At the r2SCAN meta-GGA level, YbCo2Ga2 (I4/mmm) shows a calculated E_gap of 0.00 eV. At the DFT (PBEsol) level, CaLaAg (I4mm) shows a K_0 of 33 GPa. At the SCAN+rVV10 level, ordered ZrSe1.2Te0.8 (P-3m1) shows a mean density of states in a window of roughly ±0.4 eV centred on E_F of 0.235 states/eV per atom. According to r²SCAN+rVV10, MoW3Te8 (Imm2) (+1% biaxial strain in the (010) plane) has an effective mass of electrons of 0.60 m₀. At the HSE06 hybrid DFT level, ordered BaCuP0.5As0.5 (P-6m2) (+1.5% (10-10) biaxial strain) shows a mean density of states in a window of roughly ±0.2 eV centred on E_F of 0.034 states/eV per atom. At the SevenNet-l3i5 (machine-learned potential) level, divanadium carbide (V2C) (Pnma) (remark: without LO-TO splitting) shows a highest phonon wavenumber at q = 0 (without LO–TO splitting) of 684 cm^-1. At the r²SCAN+rVV10 level, Pb2CdI6 (P-31m) (remark: doubtful) shows an effective mass of electrons of 0.60 m₀. According to optB88-vdW, TiPdSi (Pnma) has an atomic volume of 14.9 A^3/atom. According to r2SCAN meta-GGA, MgRhCo2C (P4/mmm) ((001) in-plane biaxial strain of +2.25%, no out-of-plane cell relaxation) has a mean density of states in a window of roughly ±0.2 eV centred on E_F of 0.503 states/eV per atom, a spin polarization near the Fermi level of -15.80 % and a maximum atom-resolved spin moment of 1.407 Bohr magnetons. At the r2SCAN meta-GGA level, Mn5Sn6 (Immm) (in the unit cell of Mn5Ga6) shows a mean density of states in a window of roughly ±0.4 eV centred on E_F of 0.619 states/eV per atom, a spin polarization near the Fermi level of -30.35 % and a maximum atom-resolved spin moment of 2.991 Bohr magnetons. At the DFT (PBEsol) level, CdSiN2 (R-3m) shows an atomic volume of 15.1 A^3/atom. According to r2SCAN meta-GGA, Mg2NiGaO6 (R3) (+0.5% biaxial strain in the (0001) plane) has an ε_⊥ (normal to the (0001) plane) of -0.486 %. At the DFT-LDA level, SnBiSe2 (P21/m) shows a mean density of states in a window of roughly ±0.2 eV centred on E_F of 0.307 states/eV per atom. According to r2SCAN meta-GGA, Zr4Mg (C2/m) has a ⟨d⟩ from the Mg site to its 10 NNs of 3.149 Å. In the lab, V9O17 (P-1) shows a volume of 9.96 Å³/atom (diffraction). At the SevenNet-l3i5 (machine-learned potential) level, Magnéli phase V9O17 shows an atomic volume of 10.5 A^3/atom. According to DFT-LDA, V2FePt5 (P-4m2) (remark: doubtful) has a net magnetic moment μ of 0.15 μB per atom. According to DFT-LDA, V9S8 (P1) has a mean density of states in a window of roughly ±0.4 eV centred on E_F of 0.633 states/eV per atom. At the DFT (PBEsol) level, LiNbRuSi (F-43m) shows an isotropic Poisson ratio (VRH) of 0.288, an aggregate compressional wave velocity V_P of 6.727 km s⁻¹, a transverse acoustic velocity v_T in polycrystalline form of 3.671 km s⁻¹ and a θ_D^el of 513.3 K. At the HSE12 level, MgSc2Fe (P4/mmm) (+2% (001) biaxial strain) (remark: doubtful) shows a strain energy of 7.860 meV/atom. According to MGGAC, GaAl2As3 (P3m1) (+1.2% biaxial strain in the (0001) plane) has an effective mass of electrons of 0.35 m₀. According to HSE06 hybrid DFT, AgZn2GaS4 (Aem2) has a ΔE_f of -0.75 eV atom⁻¹. At the HSE06 hybrid DFT level, Zr3Se (Cmcm) (on the lattice of Ti3Se) shows a calculated E_gap of 0.00 eV. According to EAM (force field), MoAu5 (P-62m) (+1% (0001) biaxial strain) has an atomic volume of 17.3 A^3/atom. According to MACE-MPA-0 (machine-learned potential), LiSc2NbO6 (R3) has a shear modulus (VRH average) of 58.23 GPa, an E_Hill of 144.3 GPa, an elastic stiffness coefficient c11 of 211.2 GPa, an elastic stiffness coefficient c12 of 83.66 GPa, an elastic stiffness coefficient c13 of 34.57 GPa and an elastic stiffness coefficient c33 of 136.8 GPa.